First-principles data

high tridymite (SiO<sub>2</sub>), (0001)-plane biaxial strain: +1%; CHGNet 0.3.0 (machine-learned potential); volume 17.5 A^3/atom; vs experiment: unstrained SiO2 (P63/mmc): volume = 15.23 Å³/atom (diffraction)
C15 CaPd2 in Fd-3m, at 1.5 GPa; SevenNet-l3i5 (machine-learned potential); volume 19.1 A^3/atom
WMo3S8 in P-6m2, -0.8% biaxial strain in the (0001) plane; GFN1-xTB (tight binding) (remark: doubtful: it relaxed to a cell whose proportions differ from the given one's by over 8%); volume 17.3 A^3/atom
cuprite Cu<sub>2</sub>O, (001)-plane biaxial strain: -1.2%; GGA-PBEsol; volume 12.5 A^3/atom; vs experiment: unstrained Cu2O (Pn-3m): volume = 12.96 Å³/atom (diffraction)
GeSiO4 in P21/c, -0.5% uniaxial strain along [010]; rigid-ion Morse (force field); volume 8.9 A^3/atom
TaNbS5 in Amm2, at 1.5 GPa; GGA-PBE; volume 24.2 A^3/atom
Ni<sub>3</sub>Sn<sub>4</sub> in C2/m, under uniaxial strain of +1% in the [010] direction; PET-MAD-S 1.6 (machine-learned potential); volume 17.8 A^3/atom; vs experiment: unstrained Ni3Sn4 (C2/m): volume = 17.86 Å³/atom (diffraction)
ZrTi<sub>3</sub>MoN<sub>5</sub> in R3m, (0001)-plane biaxial strain: -2.4%; GGA-PBEsol; volume 9.6 A^3/atom
Ba<sub>2</sub>HfTiSe<sub>6</sub> in P-3m1, under uniaxial strain of +3% in the [0001] direction; MACE-MPA-0 (machine-learned potential); volume 28.9 A^3/atom
orthorhombic MgSiN<sub>2</sub> in Pna2<sub>1</sub>, (010)-plane biaxial strain: +2%; GGA-PBEsol; volume 10.9 A^3/atom
Ta5MoC6 in C2/m, at 5 GPa; PET-OMat-S (machine-learned potential); volume 10.9 A^3/atom
Mn2InP3 in P-6m2, at 9 GPa; GGA-PBEsol; volume 13.9 A^3/atom
W<sub>7</sub>Co in Im-3m; EAM (force field); volume 15.6 A^3/atom
Pt2Co3AgAl6 in P-3m1; PET-OMat-S (machine-learned potential); volume 13.5 A^3/atom
MoFe in P4/mmm; MACE-MPA-0 (machine-learned potential); volume 13.6 A^3/atom
InGa<sub>2</sub>Al<sub>2</sub>N<sub>5</sub> in R3m, (11-20)-plane biaxial strain: -1.6%; GGA-PBEsol; volume 11.5 A^3/atom
Sr4ZrTi3O12 in Pmmm, +1% biaxial strain in the (010) plane; PET-MAD-S 1.6 (machine-learned potential); volume 12.7 A^3/atom
Zr3O in R32, -1% uniaxial strain along [11-20]; DFT-LDA; volume 17.0 A^3/atom; vs experiment: unstrained Zr3O (R-3c): volume = 17.83 Å³/atom (diffraction)
AsF<sub>5</sub> in I4/m, (001)-plane biaxial strain: +1.6%; PBE+D3 (remark: doubtful: it relaxed to a cell whose proportions differ from the given one's by over 8%); volume 12.7 A^3/atom; vs experiment: unstrained AsF5 (P63/mmc): volume = 15.42 Å³/atom (diffraction)
SnZrO<sub>3</sub> in Pm-3m; GGA-PBE; volume 14.5 A^3/atom
ZrSn<sub>3</sub>S<sub>7</sub>Te in R3m; SevenNet-0 (machine-learned potential); volume 25.2 A^3/atom
Ta<sub>3</sub>Zr<sub>2</sub>N<sub>5</sub> in R-3m; GGA-PBE; volume 11.3 A^3/atom
β-Sb<sub>2</sub>Te<sub>3</sub>; PBE+D3(BJ); volume 30.8 A^3/atom; vs experiment: Sb2Te3 (R-3m): volume = 31.97 Å³/atom (302 K, diffraction)
Cu<sub>2</sub>Br<sub>3</sub> in R-3c; PET-OMat-S (machine-learned potential); volume 22.1 A^3/atom